DFT results

r²SCAN run on FeCoPt2Ni4 (P-4m2, No. 115) finished: mean atomic volume = 12.1 A^3/atom
r²SCAN run on FeRhAu (P4/nmm, No. 129) finished: D(E) averaged from about 0.2 eV below to about 0.2 eV above E_F = 0.986 states/eV per atom, spin polarisation in the vicinity of the Fermi level = -15.58 %, maximum spin magnetic moment on a single atom = 3.133 μB
HSE06 run on Si5CSn4 (R3m), at 6 GPa finished: calculated band gap = 0.00 eV
PBEsol+SOC run on Rh3Ni (P63/mmc), at 8 GPa finished: net magnetic moment μ = 0.55 μB per atom
rev-vdW-DF2 run on CuAlTe2 (Pm, No. 6) finished: calculated minimum vertical band gap = 0.738 eV [experiment: CuAlTe2 (I-42d): band gap = 2.06 eV (approximate)]
HSE06+D3 run on Ga2Te5 (Cmc21), +1.6% uniaxial strain along [100], other dimensions held finished: calculated band gap = 1.22 eV [experiment: Ga2Te5 (I4/m): smallest direct gap = 1.36 eV (film, optical absorption corrected for scattering)]
HSE06 run on BaCeCo2O6 (P4/mmm, No. 123), P = 6 GPa finished: maximum spin magnetic moment on a single atom = 0.005 μB
GGA-PBEsol run on CeLi2In (Fm-3m, No. 225) finished: D(E) averaged from about 0.4 eV below to about 0.4 eV above E_F = 2.189 states/eV per atom, spin polarisation in the vicinity of the Fermi level = 69.00 %, maximum spin magnetic moment on a single atom = 0.845 μB
MS1 run on CaTeF6 (C2/m, No. 12) (remark: doubtful: it includes the strain energy of another functional's geometry) finished: formation energy per atom = -2.72 eV atom⁻¹
HSE06 run on Ir7Ga (Fm-3m, No. 225) finished: calculated band gap = 0.00 eV
r²SCAN run on Zn3STe2 (C222) finished: calculated band gap = 0.80 eV
r²SCAN run on MoRu4Al3 (Fmmm, No. 69) finished: a-axis lattice constant = 6.021 Å, length of lattice vector b = 6.022 Å, unit cell dimension c = 12.06 Å, D_calc = 8.830 g/cm^3, average nearest-neighbor distance = 2.595 Å
r²SCAN run on Hf2IrPdSi2 (P2_1/c, No. 14) finished: a-axis lattice constant = 7.750 Å, length of lattice vector b = 7.510 Å, unit cell dimension c = 6.529 Å, D_calc = 12.44 g/cm^3, average nearest-neighbor distance = 2.544 Å, lattice parameter β (conventional cell) = 90.05 deg
PBEsol+DMFT run on VPSe (Immm, No. 71) finished: largest persistent d-electron local moment in the paramagnet = 0.333 μB, largest instantaneous d-shell magnetic moment = 1.835 μB, quasiparticle mass enhancement = 1.296
PET-OMat-S (machine-learned potential) run on Ta2MoGe2Si4 (C2, No. 5) finished: VRH shear modulus G = 120.0 GPa, VRH Young's modulus = 293.8 GPa, Poisson's ratio (Voigt–Reuss–Hill average) = 0.225, longitudinal sound velocity v_l (polycrystalline) = 6.170 km s⁻¹, aggregate shear-wave velocity V_S = 3.676 km s⁻¹, Debye temperature from elastic constants = 492.7 K
GGA-PBEsol run on In2Al5Sb6As (R3m, No. 160), -4.5% biaxial strain parallel to (0001), zero out-of-plane strain (remark: doubtful: two programs disagree under PBEsol) finished: strain energy per atom = 52.33 meV per atom
GGA-PBEsol run on ScMnPb (Pnma, No. 62) finished: D_calc = 8.409 g/cm^3, average nearest-neighbor distance = 2.800 Å, a-axis lattice constant = 7.115 Å, length of lattice vector b = 4.157 Å, unit cell dimension c = 8.202 Å, ⟨d_NN⟩ (Pb site, 9-fold coordination) = 2.871 Å
LDA+U run on NdOI (P4/nmm, No. 129), keeping the NdOAt lattice finished: net magnetic moment μ = 1.00 μB per atom
PET-MAD-S 1.6 (machine-learned potential) run on wurtzite HgTe finished: VRH shear modulus G = 13.92 GPa, VRH Young's modulus = 37.35 GPa, elastic stiffness coefficient c11 = 59.26 GPa, elastic stiffness coefficient c12 = 33.32 GPa, elastic stiffness coefficient c13 = 23.89 GPa, elastic stiffness coefficient c33 = 73.22 GPa [experiment: HgTe (F-43m): shear modulus = 14.7 GPa, Young's modulus = 39.4 GPa (290 K, Hill average from single-crystal stiffnesses)]
GGA-PBEsol run on Cu3InSn3Bi (Pmm2, No. 25), P = 1.5 GPa finished: mean atomic volume = 21.4 A^3/atom
r2SCAN+D3(BJ) run on Ti2Ta2Se7Te (Pm, No. 6), -3% biaxial strain parallel to (001), zero out-of-plane strain finished: D(E) averaged from about 0.4 eV below to about 0.4 eV above E_F = 0.414 states/eV per atom, strain energy per atom = 22.25 meV per atom, average of the two in-plane principal stresses (tension taken as positive) = -5.341 GPa
HSE06 run on SrLiSb (P6_3/mmc, No. 194) finished: formation energy per atom = -1.08 eV atom⁻¹
r²SCAN run on Zr2RuNiBi2 (I-42d) finished: formation energy per atom = -0.54 eV atom⁻¹
WC run on Ti5Pt3 (P-4m2) (remark: doubtful: it includes the strain energy of another functional's geometry) finished: formation energy per atom = -0.84 eV atom⁻¹